First-principles data

With HSE06 hybrid DFT, we obtain for a vanadium substitutional on In in chalcopyrite silver indium sulfide (substituted fraction x = 1/10) a calculated maximum gap around the Fermi energy of 1.703 eV, a calculated ε(lowest unoccupied) − ε(highest occupied) of 1.703 eV, a total magnetization of the cell of 2 μB and a largest atomic spin magnetic moment of 1.809 μB. In experiments on undoped AgInS2 (chalcopyrite, I-42d), the band gap is 1.9 eV (298 K, low-temperature form).
Calculations on Mn substituting for Nb in wolframite-type ScNbO4 (P2/c) (1 in 4) with r2SCAN meta-GGA yield a calculated maximum gap around the Fermi energy of 1.626 eV and a calculated ε(lowest unoccupied) − ε(highest occupied) of 0.325 eV. Experiment gives undoped ScNbO4 (monoclinic wolframite-type, P2/c) a band gap of 4.8 eV (powder, UV-vis diffuse reflectance).
With DD-r2SCANH, we obtain for the neutral Hg self-interstitial in Cs₂HgClBr₃ (Immm) (35-site supercell) a calculated maximum gap around the Fermi energy of 3.013 eV and a calculated ε(lowest unoccupied) − ε(highest occupied) of 3.013 eV.
With HSE06 hybrid DFT, we obtain for a Zr substitutional on Ba in Ba₂LaTaO₆ (R3̄) (substituted fraction x = 1/8) a calculated maximum gap around the Fermi energy of 3.689 eV and a calculated ε(lowest unoccupied) − ε(highest occupied) of 1.487 eV.
Calculations on a Mg substitutional on Cd in wurtz-stannite Ag₂CdSiS₄ (substituted fraction x = 1/4) with HISS yield a calculated maximum gap around the Fermi energy of 2.877 eV and a calculated ε(lowest unoccupied) − ε(highest occupied) of 2.877 eV. As measured, undoped Ag2CdSiS4 (Pmn21) has a band gap of 2.56 eV (powder, diffuse reflectance).
With HSE06 hybrid DFT, we obtain for barium disilicide (Pnma) a calculated maximum gap around the Fermi energy of 1.215 eV and a calculated ε(lowest unoccupied) − ε(highest occupied) of 1.215 eV. When it is measured, the band gap is 1.24 eV (diffuse reflectance).
With HSE06 hybrid DFT, we obtain for neutral antisite In on the Ga sublattice in InGaBP₃ (Imm2) (30-site supercell) a calculated maximum gap around the Fermi energy of 1.063 eV and a calculated ε(lowest unoccupied) − ε(highest occupied) of 1.063 eV.
With DD-r2SCANH, we obtain for a neutral Sc vacancy in Sc2SiO5 (I41/amd) (32-atom cell) a calculated maximum gap around the Fermi energy of 2.727 eV, a calculated ε(lowest unoccupied) − ε(highest occupied) of 0.000 eV, a total magnetization of the cell of 3 μB and a largest atomic spin magnetic moment of 0.704 μB.
With TASK, we obtain for LiCa4B3N6 (Im-3m) a calculated maximum gap around the Fermi energy of 4.106 eV and a calculated ε(lowest unoccupied) − ε(highest occupied) of 4.106 eV.
Calculations on neutral antisite In on the As sublattice (next to 4 In) in In₄AlAs₄Sb (I4̄m2) (30-site supercell) with HSE06 hybrid DFT yield a calculated maximum gap around the Fermi energy of 0.260 eV and a calculated ε(lowest unoccupied) − ε(highest occupied) of 0.000 eV.
With r2SCAN meta-GGA, we obtain for Br substituting for S in Cd4STe3 (Pmm2) (1 in 4) a calculated maximum gap around the Fermi energy of 0.942 eV and a calculated ε(lowest unoccupied) − ε(highest occupied) of 0.000 eV.
With HSE06 hybrid DFT, we obtain for a Cu substitutional on Zn (site 1 of 2) in ordered Cd₀.₂Zn₀.₈O (I4̄m2) (substituted fraction x = 1/20) a calculated maximum gap around the Fermi energy of 1.810 eV, a calculated ε(lowest unoccupied) − ε(highest occupied) of 1.810 eV, a total magnetization of the cell of 1 μB and a largest atomic spin magnetic moment of 0.775 μB.
With DD-r2SCANH, we obtain for Ta substituting for Nb in Ca2LaNbO6 (R3) (1 in 4) a calculated maximum gap around the Fermi energy of 6.394 eV and a calculated ε(lowest unoccupied) − ε(highest occupied) of 6.394 eV.
Calculations on an O substitutional on N (next to 5 Al and 1 Ga) in Ga₂Al₅N₇ (C2/m) (dopant: O, 14.3%) with HSE06 hybrid DFT yield a calculated maximum gap around the Fermi energy of 3.053 eV and a calculated ε(lowest unoccupied) − ε(highest occupied) of 0.000 eV.
Calculations on a Mg substitutional on Na (6-fold site) in Na₅LaW₄O₁₆ (I4₁/a) (substituted fraction x = 1/10) with r2SCAN meta-GGA yield a calculated maximum gap around the Fermi energy of 3.880 eV and a calculated ε(lowest unoccupied) − ε(highest occupied) of 0.750 eV.
Calculations on BaPdAsO₅ (C2/c) with MN12-SX yield a calculated maximum gap around the Fermi energy of 1.905 eV and a calculated ε(lowest unoccupied) − ε(highest occupied) of 0.065 eV.
With HSE06 hybrid DFT, we obtain for Se substituting for N (site 4 of 6) in SrMoN3 (P1) (1 in 18) a calculated maximum gap around the Fermi energy of 0.559 eV and a calculated ε(lowest unoccupied) − ε(highest occupied) of 0.000 eV.
With HSE06 hybrid DFT, we obtain for a Bi substitutional on Ca in pyrochlore calcium pyroniobate (substituted fraction x = 1/8) a calculated maximum gap around the Fermi energy of 2.618 eV and a calculated ε(lowest unoccupied) − ε(highest occupied) of 0.000 eV. When undoped Ca2Nb2O7 (phase not stated) is measured, the band gap is 4.3 eV (powder).
With r2SCAN meta-GGA, we obtain for Al₆N₂P₃As (Cm) a calculated maximum gap around the Fermi energy of 1.059 eV and a calculated ε(lowest unoccupied) − ε(highest occupied) of 1.059 eV.
With HSE06 hybrid DFT, we obtain for an Au substitutional on Ti in titanium trisulfide (P2₁/m) (substituted fraction x = 1/8) a calculated maximum gap around the Fermi energy of 0.638 eV, a calculated ε(lowest unoccupied) − ε(highest occupied) of 0.467 eV, a total magnetization of the cell of 1 μB and a largest atomic spin magnetic moment of 0.265 μB. As measured, undoped TiS3 (P21/m) has a band gap of 1.3 eV.
With OFR2, we obtain for AgTe₃I (Pmna) a calculated maximum gap around the Fermi energy of 1.086 eV and a calculated ε(lowest unoccupied) − ε(highest occupied) of 1.086 eV.
With HSEsol+SOC, we obtain for La₄Cu₄O₄SSe₃ (P4mm) a calculated maximum gap around the Fermi energy of 2.639 eV and a calculated ε(lowest unoccupied) − ε(highest occupied) of 2.639 eV.
Calculations on neutral interstitial Cu in Si₄CGe₃ (C2) (64-site supercell) with r2SCAN meta-GGA yield a calculated maximum gap around the Fermi energy of 0.517 eV and a calculated ε(lowest unoccupied) − ε(highest occupied) of 0.000 eV.
With DFT-LDA, we obtain for a Cl substitutional on O (site 1 of 3) in NaPb₂O₆I (P2₁/c) (substituted fraction x = 1/24) (remark: doubtful) a calculated maximum gap around the Fermi energy of 1.473 eV.
Calculations on a Mo substitutional on Y in M-yttrium tantalate (substituted fraction x = 1/8) with r2SCANh yield a calculated maximum gap around the Fermi energy of 3.003 eV, a calculated ε(lowest unoccupied) − ε(highest occupied) of 3.003 eV, a total magnetization of the cell of 3 μB and a largest atomic spin magnetic moment of 1.954 μB. Experimentally, undoped YTaO4 (C2/c) has a band gap of 5.0 eV (transmittance).
Calculations on CuHgF5 (P-1) with r2SCAN meta-GGA yield a calculated maximum gap around the Fermi energy of 1.749 eV and a calculated ε(lowest unoccupied) − ε(highest occupied) of 0.650 eV.
With HSE06 hybrid DFT, we obtain for a Ti substitutional on Si in thortveitite-type scandium disilicate (substituted fraction x = 1/8) a calculated maximum gap around the Fermi energy of 6.108 eV and a calculated ε(lowest unoccupied) − ε(highest occupied) of 6.108 eV.
With vdW-DF2, we obtain for a Bi substitutional on Cd in wurtzite-stannite copper cadmium tin sulfide (substituted fraction x = 1/4) a calculated maximum gap around the Fermi energy of 0.303 eV and a calculated ε(lowest unoccupied) − ε(highest occupied) of 0.000 eV. As measured, undoped Cu2CdSnS4 (tetragonal, I-42m) has a band gap of 1.4 eV.
With HSE06 hybrid DFT, we obtain for a S substitutional on Te (site 6 of 6) in Be₂HgZn₃Te₆ (Cm) (substituted fraction x = 1/18) a calculated maximum gap around the Fermi energy of 1.760 eV and a calculated ε(lowest unoccupied) − ε(highest occupied) of 1.760 eV.
Calculations on a Pb substitutional on Sc in Sc₄C₃ (I4̄3d) (substituted fraction x = 1/16) with HSE06 hybrid DFT yield a calculated maximum gap around the Fermi energy of 0.668 eV, a calculated ε(lowest unoccupied) − ε(highest occupied) of 0.443 eV, a total magnetization of the cell of 1 μB and a largest atomic spin magnetic moment of 0.085 μB.
With B3LYP, we obtain for a neutral I vacancy (next to 2 I and 1 Sr) in SrI₄ (P1̄) (30-site supercell) a calculated maximum gap around the Fermi energy of 2.095 eV, a total magnetization of the cell of 1 μB and a largest atomic spin magnetic moment of 0.375 μB.
Calculations on neutral antisite Ni on the La sublattice in La₂NiTiO₆ (R3̄) (30-site supercell) with HSE06 hybrid DFT (remark: not the ground state) yield a calculated maximum gap around the Fermi energy of 3.070 eV, a calculated ε(lowest unoccupied) − ε(highest occupied) of 0.279 eV, a total magnetization of the cell of 7 μB and a largest atomic spin magnetic moment of 1.732 μB.